First-principles data

[PBEsol] D03 Fe₃Ge, +1% (110) biaxial strain: mass density = 8.810 g cm⁻³, average nearest-neighbor distance = 2.436 angstrom, minimum first-shell distance around Ge = 2.435 angstrom, first-shell Ge bond distance (max.) = 2.464 angstrom, lattice strain Δd/d_0 of the (110) planes = -0.751 %
[HSE06] Cs4RbLiO2Se (P4/mmm): mass density = 3.849 g cm⁻³, average nearest-neighbor distance = 2.646 angstrom, cell length a = 5.822 angstrom, lattice parameter c = 9.355 angstrom, average Li-site bond length (2 nearest neighbors) = 1.770 angstrom
[r²SCAN+D3(BJ)] NbWMo₂Se₈ (Imm2): mass density = 7.311 g cm⁻³, average nearest-neighbor distance = 2.535 angstrom, cell length a = 3.344 angstrom, lattice parameter b = 25.82 angstrom, lattice parameter c = 5.789 angstrom, average Nb-site bond length (6 nearest neighbors) = 2.573 angstrom
[r²SCAN+rVV10] HfSnSe₄ (Imm2): mass density = 6.475 g cm⁻³, average nearest-neighbor distance = 2.586 angstrom, cell length a = 3.769 angstrom, lattice parameter b = 5.588 angstrom, lattice parameter c = 14.93 angstrom, average Hf-site bond length (8 nearest neighbors) = 2.778 angstrom
[HSE06] Ba₃Ga₃Si₂SbO₁₄ (P321): mass density = 5.206 g cm⁻³, average nearest-neighbor distance = 1.859 angstrom, cell length a = 8.517 angstrom, lattice parameter c = 5.194 angstrom, average Ba-site bond length (8 nearest neighbors) = 2.799 angstrom
[r²SCAN+D3(BJ)] TeO₃ (tellurium trioxide) (P-42₁c): mass density = 6.104 g cm⁻³, average nearest-neighbor distance = 1.868 angstrom, cell length a = 8.916 angstrom, lattice parameter c = 4.807 angstrom, average Te-site bond length (2 nearest neighbors) = 1.854 angstrom [observed: TeO3 (amorphous, α): density = 5.075 g/cm³ (289 K)]
[r2SCAN] stishovite (silica): mass density = 4.266 g cm⁻³, average nearest-neighbor distance = 1.762 angstrom, cell length a = 4.183 angstrom, lattice parameter c = 2.673 angstrom, average Si-site bond length (6 nearest neighbors) = 1.778 angstrom [observed: density = 4.28 g/cm³ (stishovite, calculated from X-ray cell), a = 4.179, c = 2.665 Å (powder)]
[HSE06] Cs₄Au₂PSb (Amm2): mass density = 5.662 g cm⁻³, average nearest-neighbor distance = 3.082 angstrom, cell length a = 7.092 angstrom, lattice parameter b = 11.39 angstrom, lattice parameter c = 7.831 angstrom, average Sb-site bond length (2 nearest neighbors) = 2.679 angstrom
[r2SCAN] W2Mo2CrN5 (P3m1), P3m1 order with 4% unlike pairs: mass density = 11.55 g cm⁻³, average nearest-neighbor distance = 2.141 angstrom, cell length a = 2.835 angstrom, lattice parameter c = 28.17 angstrom
[r2SCAN] Ca2Mg2AgAu3Zn2 (C2): mass density = 7.614 g cm⁻³, average nearest-neighbor distance = 2.705 angstrom, cell length a = 5.778 angstrom, lattice parameter b = 12.52 angstrom, lattice parameter c = 5.794 angstrom, lattice angle β of the conventional cell = 94.06 °
[r2SCAN] MgGaF₅ (C2/c): mass density = 3.835 g cm⁻³, average nearest-neighbor distance = 1.880 angstrom, cell length a = 8.344 angstrom, lattice parameter b = 6.006 angstrom, lattice parameter c = 7.280 angstrom, lattice angle β of the conventional cell = 116.2 °
[r2SCAN] TiNiB (P-3m1): mass density = 5.899 g cm⁻³, average nearest-neighbor distance = 2.169 angstrom, cell length a = 2.924 angstrom, lattice parameter c = 8.925 angstrom, average Ni-site bond length (12 nearest neighbors) = 2.725 angstrom
[r2SCAN] Na2MgCuF6 (R3): mass density = 3.516 g cm⁻³, average nearest-neighbor distance = 2.034 angstrom, cell length a = 5.335 angstrom, lattice parameter c = 28.49 angstrom, average Cu-site bond length (6 nearest neighbors) = 2.038 angstrom
[PBEsol] chalcopyrite copper gallium sulfide: mass density = 4.407 g cm⁻³, average nearest-neighbor distance = 2.285 angstrom, cell length a = 5.310 angstrom, lattice parameter c = 10.55 angstrom, average S-site bond length (4 nearest neighbors) = 2.294 angstrom [observed: density = 4.35 g/cm³ (chalcopyrite), a = 5.35, c = 10.46 Å (chalcopyrite, 298 K)]
[PBEsol] Mo₂Fe₃Al (P4/mmm): mass density = 8.558 g cm⁻³, average nearest-neighbor distance = 2.522 angstrom, cell length a = 2.895 angstrom, lattice parameter c = 8.948 angstrom, average Mo-site bond length (14 nearest neighbors) = 2.713 angstrom
[r2SCAN] CdSr₂PtO₅ (Immm): mass density = 7.091 g cm⁻³, average nearest-neighbor distance = 2.182 angstrom, cell length a = 3.886 angstrom, lattice parameter b = 5.869 angstrom, lattice parameter c = 11.56 angstrom
[PBEsol] VCo₂ (Fd-3m): mass density = 8.483 g cm⁻³, average nearest-neighbor distance = 2.400 angstrom, cell length a = 6.418 angstrom, average Co-site bond length (6 nearest neighbors) = 2.269 angstrom
[r2SCAN] Sc₄Bi₂SeS (I-4m2): mass density = 6.315 g cm⁻³, average nearest-neighbor distance = 2.714 angstrom, cell length a = 5.737 angstrom, lattice parameter c = 11.32 angstrom, average Sc-site bond length (6 nearest neighbors) = 2.860 angstrom
[r2SCAN] hexagonal tantalum diboride: mass density = 12.26 g cm⁻³, average nearest-neighbor distance = 2.002 angstrom, cell length a = 3.092 angstrom, lattice parameter c = 3.313 angstrom, average Ta-site bond length (12 nearest neighbors) = 2.435 angstrom [observed: density = 12.5 g/cm³, a = 3.098, c = 3.241 Å (AlB2 type)]
[r2SCAN] BaFeSO6 (P312): mass density = 4.718 g cm⁻³, average nearest-neighbor distance = 1.803 angstrom, cell length a = 4.768 angstrom, lattice parameter c = 5.744 angstrom, average S-site bond length (6 nearest neighbors) = 1.672 angstrom
[r2SCAN] Pt₆HfGe₄ (P-6m2): mass density = 15.06 g cm⁻³, average nearest-neighbor distance = 2.509 angstrom, cell length a = 7.558 angstrom, lattice parameter c = 3.654 angstrom, first-shell ⟨d⟩ at the Pt site = 2.763 angstrom
[HSE06] Pb₃Cd₃SSe₅ (P3m1): mass density = 7.509 g cm⁻³, average nearest-neighbor distance = 2.905 angstrom, cell length a = 4.163 angstrom, lattice parameter c = 20.42 angstrom, average Cd-site bond length (6 nearest neighbors) = 2.858 angstrom
[PBEsol] Ta₄TiVFe₂ (P4/mmm): mass density = 13.07 g cm⁻³, average nearest-neighbor distance = 2.657 angstrom, cell length a = 3.058 angstrom, lattice parameter c = 12.70 angstrom, average V-site bond length (14 nearest neighbors) = 2.845 angstrom
[r²SCAN+D3(BJ)] WO₂ (tungsten dioxide) (I4₁/amd): mass density = 11.12 g cm⁻³, average nearest-neighbor distance = 1.984 angstrom, cell length a = 3.966 angstrom, lattice parameter c = 8.193 angstrom, d_min(W–any atom) = 1.984 angstrom [observed: WO2 (P21/c): density = 11.05 g/cm³]